{"compound": "FeNi", "space_group": "R-3m", "method": "DFT (PBEsol)", "magnetization M [μB per atom]": 1.57, "experimental value": "Fe0.5Ni0.5 (alloy, Fm-3m): saturation moment per atom 1.65 μB (magnetisation)"}
{"compound": "Mn2OSe", "space_group": "R-3m", "method": "DFT (PBE)", "magnetization M [μB per atom]": 2.02}
{"compound": "Ru2CoNi", "space_group": "P2/m", "method": "DFT (r2SCAN)", "magnetization M [μB per atom]": 0.58}
{"compound": "nickel metavanadate", "space_group": "P-1", "method": "BLYP", "magnetization M [μB per atom]": 0.22}